First-principles data

Within rev-vdW-DF2, TaMo3Te8 [Imm2] is found to have an average volume per atom of 26 Å³ per atom. TiAlO3 [Pnma] (+1.5% biaxial strain in the (001) plane) was studied in PET-OMat-S (machine-learned potential), where its average volume per atom equals 10 Å³ per atom. Within DFT-LDA, PbS [Pm-3m] (at 6 GPa) is found to have an average volume per atom of 21 Å³ per atom. When PbS (Fm-3m) at ambient pressure is measured, the volume is 25.91 Å³/atom (150 K, diffraction). Within PET-MAD-S 1.6 (machine-learned potential), FeSi2 [Cmce] (+3% biaxial strain in the (100) plane) is found to have an average volume per atom of 13 Å³ per atom. Experiment gives unstrained FeSi2 (Cmce) a volume of 12.54 Å³/atom (diffraction). Fe<sub>5</sub>Sn [P-3m1, #164] (-4.5% biaxial strain in the (0001) plane) was studied in GGA-PBEsol, where its average volume per atom equals 12 Å³ per atom. Within rVV10, CClN [I4mm, #107] (at 4.5 GPa) is found to have an average volume per atom of 17 Å³ per atom. When CClN (Pmmn) at ambient pressure is measured, the volume is 21.63 Å³/atom (diffraction). C<sub>14</sub>H<sub>10</sub>Ga<sub>2</sub>Cl<sub>4</sub>O<sub>4</sub> [P-1, #2] was studied in vdW-DF3-opt2, where its average volume per atom equals 13 Å³ per atom. SrScAg<sub>2</sub>Ga<sub>2</sub> [P-3m1, #164] (+2.25% uniaxial strain along [0001]) was studied in HSE, where its average volume per atom equals 23 Å³ per atom. C<sub>4</sub>H<sub>8</sub>N<sub>2</sub>O<sub>2</sub>Se [P-1, #2] (+1.5% uniaxial strain along [010]) was studied in PET-MAD-S 1.6+D3(BJ) (machine-learned potential), where its average volume per atom equals 10 Å³ per atom. Within r²SCAN, Ba<sub>4</sub>YBiO<sub>8</sub> [Cmmm, #65] is found to have an average volume per atom of 18 Å³ per atom. vanadium monoxide (VO) [P6<sub>3</sub>mc, #186] was studied in HSE, where its average volume per atom equals 10 Å³ per atom. Experiment gives VO (Fm-3m) a volume of 8.74 Å³/atom (diffraction). Ca2PH [P4/nmm] was studied in r²SCAN, where its average volume per atom equals 19 Å³ per atom. Within SevenNet-l3i5 (machine-learned potential), La<sub>2</sub>CoCrO<sub>6</sub> [R-3, #148] is found to have an average volume per atom of 12 Å³ per atom. Within PET-OMat-S (machine-learned potential), LiZr<sub>3</sub>C<sub>2</sub> [P6<sub>3</sub>/mmc, #194] is found to have an average volume per atom of 17 Å³ per atom. Within MACE-MPA-0 (machine-learned potential), Mg2La2Sb2O [I4/mmm] is found to have an average volume per atom of 24 Å³ per atom. MgZnSSe [R3m, #160] was studied in GGA-PBEsol, where its average volume per atom equals 22 Å³ per atom. Mg<sub>2</sub>ScZn [I4/mmm, #139] was studied in PET-OMat-S (machine-learned potential), where its average volume per atom equals 21 Å³ per atom. MnRuRhGe [F-43m, #216] was studied in GGA-PBEsol, where its average volume per atom equals 13 Å³ per atom. Within GGA-PBEsol, La3Mg4Lu [P4/mmm] (+0.75% biaxial strain in the (001) plane) is found to have an average volume per atom of 29 Å³ per atom. Within r²SCAN, Fe<sub>5</sub>Co<sub>6</sub>In [Immm, #71] (+0.8% biaxial strain in the (001) plane) is found to have an average volume per atom of 12 Å³ per atom. Within PET-OMat-S+D3(BJ) (machine-learned potential), In<sub>3</sub>Se<sub>2</sub>S [P3m1, #156] (at 3 GPa) is found to have an average volume per atom of 26 Å³ per atom. GeAs<sub>4</sub>STe<sub>6</sub> [P-3m1, #164] was studied in rev-vdW-DF2, where its average volume per atom equals 27 Å³ per atom. Within GGA-PBEsol, TaPt2Se4STe [Cm] is found to have an average volume per atom of 21 Å³ per atom. Within r²SCAN, PtNi8 [I4/mmm] (no spin) is found to have an average volume per atom of 11 Å³ per atom.